Simulation summary

Within r²SCAN+D3(BJ), C₁₃H₁₂Cl₂N₂OZn [P-1, triclinic] (remark: doubtful: the cell isn't fully relaxed) is found to have a computed direct gap Eg,dir of 2.307 eV.
Within MACE-MPA-0 (machine-learned potential), Cd3 Pb2 Se1 Te4 [I4mm, tetragonal] (at a pressure of 1.5 GPa) is found to have a V/N of 29.8 Å³ per atom.
iron trigallide [P4₂/mnm, tetragonal] was studied in HSE06, where its computed energy band gap equals 0.96 eV.
La2 Ni1 O6 Zn1 [C2/m, monoclinic] was studied in r2SCAN, where its electron effective mass equals 1.01 mₑ.
C5H12N2S [P21/c] was studied in r²SCAN+D3(BJ), where its electron effective mass equals 3.07 mₑ.
Within r2SCAN, Hf2 Os1 P2 Pd1 [P-4m2, tetragonal] is found to have an elastic stiffness coefficient c33 of 211.2 GPa, an elastic stiffness coefficient c44 of 67.19 GPa, a VRH Poisson's ratio of 0.358, a longitudinal wave velocity of the polycrystalline aggregate of 4.678 km/s, a speed of sound (shear waves, polycrystal) of 2.197 km/s and an elastic Debye temperature θD of 281.9 K.
Co2 Ge1 Ir1 Si2 [Amm2, orthorhombic] was studied in LDA (remark: doubtful: it includes the strain energy of another functional's geometry), where its E_f equals -0.34 eV per atom.
In1 S6 Y3 [Cmc2₁, orthorhombic] (uniaxial strain ε = -2.25% along [100]) was studied in SevenNet-0 (machine-learned potential), where its E_strained − E_unstrained equals 3.494 meV/atom and its applied uniaxial stress (σ > 0 for tension) equals -2.089 GPa.
strontium pyrotantalate [Cmc2₁, orthorhombic] (uniaxial [010] strain of +1.5%, laterally clamped) was studied in PBEsol, where its E_strained − E_unstrained equals 1.431 meV/atom and its applied uniaxial stress (σ > 0 for tension) equals 2.708 GPa.
In1 Sc1 Te3 [Cmc2₁, orthorhombic] (uniaxial strain ε = -1.5% along [100]) was studied in rev-vdW-DF2, where its V/N equals 32.6 Å³ per atom.
Within HSE06, Cl6 Pt1 Ra1 [R-3m, rhombohedral] (under biaxial strain of +0.75% in the (0001) plane) is found to have a computed direct gap Eg,dir of 3.059 eV, an optical transition energy (median) of 8.916 eV, an E_strained − E_unstrained of -0.031 meV/atom and an average in-plane normal stress (+ tensile, − compressive) of 0.118 GPa.
Zr2PdMn3Al2 [P3m1] was studied in HSE06, where its net magnetic moment μ equals 1.28 Bohr magnetons per atom.
Ba1 Se2 Te1 [P4mm, tetragonal] was studied in BEEF-vdW, where its E_f equals -1.08 eV per atom.
Within LDA+SOC, TiCoNi2Ge2 [P4mm] is found to have a net magnetic moment μ of 0.19 Bohr magnetons per atom.
SrBi2TiO6 [R3] (at 12 GPa) was studied in r2SCAN, where its computed direct gap Eg,dir equals 3.176 eV.
Mg2V3O8 [C2/m] was studied in PBEsol, where its V/N equals 10.2 Å³ per atom.
Cu4 O5 U1 [I4/m, tetragonal] was studied in r2SCAN, where its E_f equals -1.39 eV per atom.
Au2 P1 Se1 [R-3m, rhombohedral] was studied in HSE12s, where its DOS within ~0.2 eV of EF equals 0.376 states/eV per atom and its average Fermi velocity equals 8.606 10⁵ m/s.
In2BiSb [P21/m] (+0.75% biaxial strain in the (100) plane) was studied in HSE06 (remark: doubtful), where its DOS within ~0.2 eV of EF equals 0.193 states/eV per atom.
LiPAsN [I212121] was studied in BEEF-vdW, where its hole effective mass (harmonic mean over directions) equals 0.338 mₑ.
Within r2SCAN, C3 V2 Zr2 [R3m, rhombohedral] (lattice parameters set to Ta₂V₂C₃ values) is found to have a mean nearest-neighbor separation of 2.081 Å and a first-shell ⟨d⟩ at the Zr site of 2.252 Å.
Within PET-OMAD-S (machine-learned potential), Al3 Ga2 P8 Sc3 [Cmm2, orthorhombic] is found to have an E_f of -0.62 eV per atom.
Cr3 S4 [R-3, rhombohedral] (at a pressure of 4 GPa) was studied in SevenNet-0 (machine-learned potential), where its V/N equals 16.4 Å³ per atom. Experiment gives Cr3 S4 (C2/m) at ambient pressure a volume of 15.71 Å³/atom (diffraction).
F6 Fr2 Pt1 [Fm-3m, cubic] (lattice parameters set to Fr₂NiF₆ values) was studied in MN12-SX, where its computed direct gap Eg,dir equals 5.506 eV and its optical transition energy (median) equals 15.08 eV.